When CdCl4LiRb (space group P21/m) is calculated with r2SCAN + SOC, the SOC-corrected r2SCAN band gap is 4.22 eV.

We ran r2SCAN + SOC on Sr3LuRhO6 (space group R-3c) and found that its SOC-corrected r2SCAN band gap is 2.61 eV.

When LuAgSe2 (space group P212121) is calculated with r2SCAN + SOC, the SOC-corrected r2SCAN band gap is 1.60 eV.

We ran r2SCAN + SOC on Ca3Al2Sb4 (space group C2/c) and found that its SOC-corrected r2SCAN band gap is 0.66 eV.

When B12H12IRb3 (space group R-3m) is calculated with r2SCAN + SOC, the SOC-corrected r2SCAN band gap is 4.96 eV.

We ran r2SCAN + SOC on Al3Ba3N5 (space group P-1) and found that its SOC-corrected r2SCAN band gap is 2.11 eV.

When AuBaSbSr (space group F-43m) is calculated with r2SCAN + SOC, the SOC-corrected r2SCAN band gap is 0.80 eV.

When MgNa2O6Pb2 (space group C2/m) is calculated with r2SCAN + SOC, the SOC-corrected r2SCAN band gap is 1.90 eV.

We ran r2SCAN + SOC on C13H14O6 (space group P-1) and found that its SOC-corrected r2SCAN band gap is 3.60 eV.

When SSn (space group I4/m) is calculated with r2SCAN + SOC, the SOC-corrected r2SCAN band gap is 1.03 eV. Measurements on SSn (phase not stated) find a band gap of 1.1 eV (indirect, bulk).

We ran r2SCAN + SOC on Bi2Nb2O9Sr (space group Cmc21) and found that its SOC-corrected r2SCAN band gap is 2.84 eV. As measured, it has a band gap of 3.43 eV (orthorhombic).

We ran r2SCAN + SOC on AlSe3Si (space group P-31m) and found that its SOC-corrected r2SCAN band gap is 2.14 eV.

When Br6KLaPb (space group P-31c) is calculated with r2SCAN + SOC, the SOC-corrected r2SCAN band gap is 3.73 eV.

We ran r2SCAN + SOC on BiFO3S (space group P21/m) and found that its SOC-corrected r2SCAN band gap is 2.76 eV.

We ran r2SCAN + SOC on Br7Nb3O (space group P3m1) and found that its SOC-corrected r2SCAN band gap is 0.87 eV.

When C10H16N2S2 (space group C2/c) is calculated with r2SCAN + SOC, the SOC-corrected r2SCAN band gap is 3.17 eV.

When CaLi2O6Pu (space group R-3) is calculated with r2SCAN + SOC, the SOC-corrected r2SCAN band gap is 0.39 eV.

We ran r2SCAN + SOC on Cs2RhBr5 (space group I4mm) and found that its SOC-corrected r2SCAN band gap is 0.77 eV.

When (NH4)2SiF6 (space group P63mc) is calculated with r2SCAN + SOC, the SOC-corrected r2SCAN band gap is 7.91 eV.

When C5H6AgClN2O4 (space group P-1) is calculated with r2SCAN + SOC, the SOC-corrected r2SCAN band gap is 3.03 eV.

We ran r2SCAN + SOC on ClCs2I3Sn (space group Immm) and found that its SOC-corrected r2SCAN band gap is 0.98 eV.

When AgCl6Fr2Ga (space group Fm-3m) is calculated with r2SCAN + SOC, the SOC-corrected r2SCAN band gap is 1.48 eV.

When C22H20N2O8 (space group P-1) is calculated with r2SCAN + SOC, the SOC-corrected r2SCAN band gap is 3.09 eV.

When C13H18BF4NO2 (space group P21) is calculated with r2SCAN + SOC, the SOC-corrected r2SCAN band gap is 4.61 eV.

We ran r2SCAN + SOC on Br8Tl2Zn (space group C2/m) and found that its SOC-corrected r2SCAN band gap is 1.50 eV.

When filled skutterudite CeFe4P12 (space group Im-3) is calculated with r2SCAN + SOC, the SOC-corrected r2SCAN band gap is 0.49 eV. In the lab, it shows a band gap of 0.13 eV (filled skutterudite, single crystal, fit to activated behaviour).

We ran r2SCAN + SOC on HO7RbS2 (space group P21/c) and found that its SOC-corrected r2SCAN band gap is 6.25 eV.

We ran r2SCAN + SOC on F3KNO3Sb (space group Pbca) and found that its SOC-corrected r2SCAN band gap is 3.71 eV.

When Ce(PO4)Cl (space group C2/m) is calculated with r2SCAN + SOC, the SOC-corrected r2SCAN band gap is 1.08 eV.

We ran r2SCAN + SOC on BaBiFTe2 (space group P4/nmm) and found that its SOC-corrected r2SCAN band gap is 0.08 eV.

We ran r2SCAN + SOC on Ga2O12Se4Sr (space group P-1) and found that its SOC-corrected r2SCAN band gap is 4.67 eV.

When Ba3Te2Se (space group Immm) is calculated with r2SCAN + SOC, the SOC-corrected r2SCAN band gap is 1.77 eV.